## KC6O3NH2Cl2 (P-1), (010) surface, ending in O over H
r²SCAN+rVV10 results
isotropic surface stress f (tensile positive): 0.0 N/m

## ScRe2O6 (P21/c), (100) surface, ending in half a plane of O over O and Re
r2SCAN results
work function: 6.2 eV

## (11-20) hexagonal K6CdO4 surface (P6_3mc), outermost layer K (out of KO), subsurface O (out of KO) and K, from the bulk band edges
HSE06 results
electron affinity: -0.4 eV

## (110) cubic NbNi4Rh surface (F-43m), outermost layer half a layer of Ni, subsurface NbNi2Rh
r2SCAN results
isotropic surface stress f (tensile positive): 1.8 N/m

## rhombohedral NaBa3TaO6 (R-3c), barium monovacancy (V_Ba), Δμ at the growth limit of lowest defect ΔHf
r²SCAN with HSE06 band edges results
formation energy in the +2 charge state with the Fermi level at the valence band maximum: 2.68 eV
formation energy in the +1 charge state with the Fermi level at the valence band maximum: 2.68 eV
formation energy in the -1 charge state with the Fermi level at the valence band maximum: 4.25 eV
formation energy in the -2 charge state with the Fermi level at the valence band maximum: 5.55 eV

## NaYbP2S6 (P-1), (001) surface, ending in S (out of PS) over S and P
r²SCAN+rVV10 results
out-of-plane displacement of outer sulfur atoms (positive away from the slab centre): -0.74 Å

## In4.5Ga2.5Te10 (R32), random solid solution
r²SCAN+rVV10 results
⟨dNN(In–Ga)⟩: 2.63 Å
⟨dNN(In–Te)⟩: 2.82 Å
⟨dNN(Ga–Te)⟩: 2.65 Å

## β-PdBi2
r²SCAN+rVV10 results
atomic volume: 25 Å3/atom
measured: volume = 24.46 Å³/atom (diffraction)

## CdZn2S3 (Cc), Li on Cd's site
HSE06 results
transition level ε(1+/1−) measured from the VBM: 0.33 eV
transition level ε(1+/1−) measured down from the CBM: 2.49 eV

## hexagonal BaIr2Al9 (P6/mmm), Sn at infinite dilution
r2SCAN results
remark: it replaces Al; with a chemical potential of -0.39 eV for the replaced atom
enthalpy of solution from the pure element: -0.17 eV

## monoclinic ZrO2 (P21/c), Ca on Zr's site next to interstitial H
HSE06 results
remark: the host may rearrange around Ca_Zr–H_i(+1)
metastable transition level ε(1+/0) measured from the VBM: 1.53 eV
metastable transition level ε(1+/0) measured down from the CBM: 3.68 eV

## (20-1) monoclinic InCrO4F surface (C2/m), outermost layer O, subsurface F
r2SCAN results
offset of occupied surface levels above the VB edge: 0.16 eV
isotropic surface stress f (tensile positive): 0.1 N/m

## ZnH2Se2O8 (P21/c), (010) surface, ending in O (out of 3 O) over Se, 2 O (out of 3 O), O and ZnH
r2SCAN results
surface energy per unit area: 0.3 J/m^2

## tetragonal ZrNi4As2 (P4_2/mnm)
r2SCAN results
atomic volume: 13 Å3/atom

## olivine-type Mg2GeS4, iron incorporated on the magnesium sublattice (Fe_Mg), 4a (0, 0, 0), allowed μi giving the lowest defect ΔHf
r²SCAN with HSE06 band edges results
formation energy in the +2 charge state with the Fermi level at the valence band maximum: -1.00 eV
formation energy in the +1 charge state with the Fermi level at the valence band maximum: -0.97 eV
formation energy in the 0 charge state with the Fermi level at the valence band maximum: 0.22 eV
formation energy in the -1 charge state with the Fermi level at the valence band maximum: 3.28 eV
formation energy in the -2 charge state with the Fermi level at the valence band maximum: 7.10 eV

## (110) CrVO4-type titanium(III) phosphate surface, outermost layer P, subsurface O, from the bulk band edges
HSE06 results
ionization potential: 6.8 eV